HfTiRe (P4/nmm) / DFT-r2SCAN / volume: 17.7 Å³/atom
Pb4P3 (R-3m) / r2SCAN+rVV10 / volume: 26.1 Å³/atom
Ba3Lu4O9 (R3) / DFT-r2SCAN / volume: 16.3 Å³/atom [measured: volume = 16.24 Å³/atom (diffraction)]
La3Pt4Zn7 (C2/m) / DFT-r2SCAN / volume: 19.1 Å³/atom
La2NiSb2 (P63/mmc) / DFT-PBEsol / volume: 27.0 Å³/atom
Hf6Nb30C37 (P-31m), spin polarisation off / DFT-r2SCAN / volume: 11.4 Å³/atom
Ba2Zr3S8 (C2/m) / r2SCAN+rVV10 / volume: 25.9 Å³/atom
TmPaO4 (P4/mmm) / DFT-r2SCAN / volume: 12.5 Å³/atom
Hf5Sb9 (P4/n) / DFT-r2SCAN / volume: 24.1 Å³/atom
TiS2 (R3m), no spin / DFT-r2SCAN / volume: 19.7 Å³/atom [measured: TiS2 (C2/m): volume = 39.12 Å³/atom (diffraction)]
Cd8PbGe7P16 (I-4) / r2SCANh / volume: 22.8 Å³/atom
NiAs-type CoSb (P63/mmc) / r2SCAN+rVV10 / volume: 16.5 Å³/atom [measured: volume = 16.79 Å³/atom (diffraction)]
hafnon (HfSiO4) / r2SCAN+rVV10 / volume: 10.7 Å³/atom [measured: volume = 10.73 Å³/atom (diffraction)]
Cu2CdSiSe4 (I-42m) / DFT-r2SCAN / volume: 22.4 Å³/atom
Sc2NiSi (Amm2) / r2SCAN+rVV10 / volume: 17.3 Å³/atom
Mg6MnO8 (Fm-3m) / r2SCAN+U+rVV10 / volume: 9.7 Å³/atom
ScZr2Si2 (P4/mbm) / DFT-r2SCAN / volume: 18.8 Å³/atom
Sc5Pb3 (P63/mcm) / r2SCAN+rVV10 / volume: 24.0 Å³/atom [measured: volume = 23.90 Å³/atom (diffraction)]
SrNd2Se4 (I-42d) / r2SCAN+rVV10 / volume: 26.1 Å³/atom
Cu2BeSnTe4 (Pmn21) / r2SCAN+rVV10 / volume: 26.6 Å³/atom
Ti4CuGa5 (P4/mmm) / DFT-r2SCAN / volume: 15.0 Å³/atom
LaPd4As2 (P42/mnm) / DFT-r2SCAN / volume: 17.9 Å³/atom
GdRhZn (Pnma) / r2SCAN+rVV10 / volume: 18.7 Å³/atom
Hf2Al3 (Fdd2) / r2SCAN+rVV10 / volume: 17.8 Å³/atom
Pb8Ti15SiO48 (Cm) / B3LYP / volume: 12.1 Å³/atom
InCrO3 (Pnma) / DFT-r2SCAN / volume: 10.5 Å³/atom
BiScS3 (R3c) / r2SCAN+rVV10 / volume: 23.7 Å³/atom
MgAl(HPO4)(PO4)·2H2O (P21) / r2SCAN+rVV10 / volume: 9.6 Å³/atom
Zr2AuSb3 (P-4m2) / r2SCAN+rVV10 / volume: 22.8 Å³/atom
La3ZnO (Cmcm) / r2SCAN+rVV10 / volume: 24.7 Å³/atom
Sn3Te2Se (P-3m1) / r2SCAN+rVV10 / volume: 29.9 Å³/atom
Rb2TiSi6O15 (Cc) / DFT-r2SCAN / volume: 14.3 Å³/atom [measured: volume = 14.15 Å³/atom (diffraction)]